DFT results

1. HfMnRuAl [F-43m]: r2SCAN magnetic moment 0.96 μB per atom
2. tetragonal CoFeMgP2 [I-4m2, No. 119]: r2SCAN magnetic moment 0.00 μB per atom
3. KGaPu2Cl8 [P2/m]: r2SCAN+U magnetic moment 0.00 μB per atom
4. tetragonal ULaBa2O6 [I4/m, No. 87]: r2SCAN+U magnetic moment 0.00 μB per atom
5. tetragonal MnFrAs [P4/nmm, No. 129]: r2SCAN+rVV10 magnetic moment 0.00 μB per atom
6. tetragonal Rh2EuSi2 [I4/mmm, No. 139]: r2SCAN magnetic moment 0.00 μB per atom; vs experiment: saturation moment per atom 1.4 μB (tetragonal, single crystal, in a saturating field, SQUID magnetisation)
7. monoclinic Pu2AgRbCl8 [P2/m, No. 10]: r2SCAN+rVV10 magnetic moment 0.00 μB per atom
8. tetragonal Ni5CrSb [P4/mmm, No. 123]: r2SCAN magnetic moment 0.42 μB per atom
9. tetragonal GaMn2MoN [P4/mmm, No. 123]: r2SCAN magnetic moment 0.00 μB per atom
10. monoclinic YGd5N6 [C2/m, No. 12]: r2SCAN magnetic moment 2.92 μB per atom
11. rhombohedral Co6V7 [R-3m, No. 166]: r2SCAN magnetic moment 0.00 μB per atom
12. triclinic VSn2InCl8 [P-1, No. 2]: r2SCAN+U+rVV10 magnetic moment 0.17 μB per atom
13. tetragonal CoFeLaGe2 [I-4m2, No. 119]: r2SCAN magnetic moment 0.00 μB per atom
14. monoclinic NpLiNa2S4 [P2/m, No. 10]: r2SCAN magnetic moment 0.00 μB per atom
15. monoclinic RuNi2Sr6O12 [C2/m, No. 12]: r2SCAN+U magnetic moment 0.19 μB per atom
16. tetragonal Ni15Mn4Hf [P4/mmm, No. 123]: r2SCAN magnetic moment 1.11 μB per atom
17. cubic ZnCuTi2 [Fm-3m, No. 225]: r2SCAN magnetic moment 0.42 μB per atom
18. FeTaTe4 [C2/m]: r2SCAN+rVV10 magnetic moment 0.00 μB per atom
19. monoclinic CrCuTlCl6 [C2, No. 5]: r2SCAN+U+rVV10 magnetic moment 0.00 μB per atom
20. rhombohedral V2Nb2EuO11 [R-3m, No. 166]: r2SCAN magnetic moment 0.43 μB per atom
21. tetragonal NiNa2KO2 [I4/mmm, No. 139]: r2SCAN magnetic moment 0.00 μB per atom
22. triclinic CuBiNa2F8 [P-1, No. 2]: r2SCAN+U magnetic moment 0.00 μB per atom
23. rhombohedral OsEu6O12 [R-3, No. 148]: r2SCAN magnetic moment 2.00 μB per atom
24. Ba2YbUO6 [P-1]: r2SCAN+U magnetic moment 0.00 μB per atom
25. triclinic PaBr3 [P-1, No. 2]: r2SCAN+rVV10 magnetic moment 0.50 μB per atom
26. monoclinic Zr2CrAg2S6 [P2/c, No. 13]: r2SCAN magnetic moment 0.00 μB per atom
27. monoclinic Sn3Ce4Si [Pm, No. 6]: r2SCAN magnetic moment 0.00 μB per atom
28. CsLuMnS3 [Cmcm]: r2SCAN+rVV10 magnetic moment 0.00 μB per atom
29. orthorhombic Rh2BiO5 [Pnma, No. 62]: r2SCAN magnetic moment 0.00 μB per atom
30. Ti6MnGe2 [P-62m]: r2SCAN magnetic moment 0.32 μB per atom
31. orthorhombic Y4GeSe2 [Cmcm, No. 63]: r2SCAN+rVV10 magnetic moment 0.00 μB per atom
32. orthorhombic Ga2CoY [Cmmm, No. 65]: r2SCAN magnetic moment 0.00 μB per atom